First-principles data

- tetragonal GaRe2Ti3 (space group P4/mmm, No. 123): r2SCAN volume 15.2 Å³ per atom
- rocksalt HoSb, spin polarisation off: r²SCAN+rVV10 volume 28.8 Å³ per atom [expt.: HoSb (Fm-3m): volume 28.79 Å³/atom (diffraction)]
- double perovskite CrMn2SbO6: r²SCAN+U volume 10.6 Å³ per atom [expt.: volume 10.63 Å³/atom (300 K, diffraction)]
- Heusler ScPd2Sn (space group Fm-3m): r2SCAN volume 17.5 Å³ per atom [expt.: volume 17.19 Å³/atom (diffraction)]
- trigonal Sb2Se3 (space group P-3m1, No. 164): r²SCAN+rVV10 volume 27.6 Å³ per atom [expt.: Sb2Se3 (Pnma): volume 27.09 Å³/atom (diffraction)]
- tetragonal ordered CuCd0.125Zn1.875AlS4 (space group I-4, No. 82): B3LYP volume 20.2 Å³ per atom
- monoclinic Sn3AgSr3 (space group C2/m, No. 12): r2SCAN volume 31.7 Å³ per atom
- orthorhombic TiRb2Te2Se (space group Cmc21, No. 36): r²SCAN+rVV10 volume 37.4 Å³ per atom
- orthorhombic BeSiN2: SCAN volume 8.3 Å³ per atom [expt.: volume 8.36 Å³/atom (diffraction)]
- tetragonal MnGdGe (space group P4/nmm, No. 129): r2SCAN volume 20.5 Å³ per atom [expt.: MnGdGe (Pnma): volume 20.21 Å³/atom (diffraction)]
- cubic Cs3OI (space group Pm-3m, No. 221): r²SCAN+rVV10 volume 39.0 Å³ per atom
- triclinic SnZr15Ca16O48 (space group P-1, No. 2): r²SCAN0 volume 12.7 Å³ per atom
- rhombohedral ordered Sn0.5Ge0.5NbP3O12 (space group R3, No. 146): r²SCANh volume 13.4 Å³ per atom
- trigonal SnAg16Ca7Te16 (space group P-3m1, No. 164): HSEsol volume 26.6 Å³ per atom
- orthorhombic Lu2EuO4 (space group Pnma, No. 62): r2SCAN volume 13.8 Å³ per atom
- CdI2-type GeI2 (space group P-3m1): r²SCAN+U+rVV10 volume 35.5 Å³ per atom [expt.: GeI2 (P-6m2): volume 32.94 Å³/atom (diffraction)]
- cubic CrSi28C3 (space group I-43m, No. 217): B3LYP volume 18.5 Å³ per atom
- monoclinic Ru3Mg2O8 (space group C2/m, No. 12): r2SCAN volume 11.0 Å³ per atom
- ZnHfO3 (space group R-3c): HSE06 volume 11.9 Å³ per atom
- rhombohedral Ga3Ni4Ge (space group R3, No. 146): r2SCAN volume 12.3 Å³ per atom
- orthorhombic Bi3RhMn (space group Cmmm, No. 65): r2SCAN volume 25.9 Å³ per atom
- trigonal PdNi2Sc6 (space group P-3m1, No. 164): r2SCAN volume 18.9 Å³ per atom
- LiZr2N3 (space group Cmcm): r2SCAN volume 13.8 Å³ per atom
- LiLa(CN2)2 (space group P21/m): r2SCAN volume 12.8 Å³ per atom
- NbV3O8 (space group Cm): HSE06 volume 12.1 Å³ per atom
- orthorhombic Ag2Te2O7 (space group Imma, No. 74): r2SCAN volume 12.9 Å³ per atom
- orthorhombic ZnCu2SiSe4: r2SCAN volume 21.1 Å³ per atom
- Ga8Nb7PO32 (space group Cm): r²SCANh volume 12.1 Å³ per atom
- orthorhombic Sc2Th (space group Cmcm, No. 63): r2SCAN volume 27.5 Å³ per atom
- Ni3Zn (space group Pm-3m): r²SCAN+rVV10 volume 10.9 Å³ per atom
- orthorhombic Ir3Y2Ge5 (space group Ibam, No. 72): r2SCAN volume 17.9 Å³ per atom
- orthorhombic GaBiO4 (space group Cmmm, No. 65): r2SCAN volume 11.8 Å³ per atom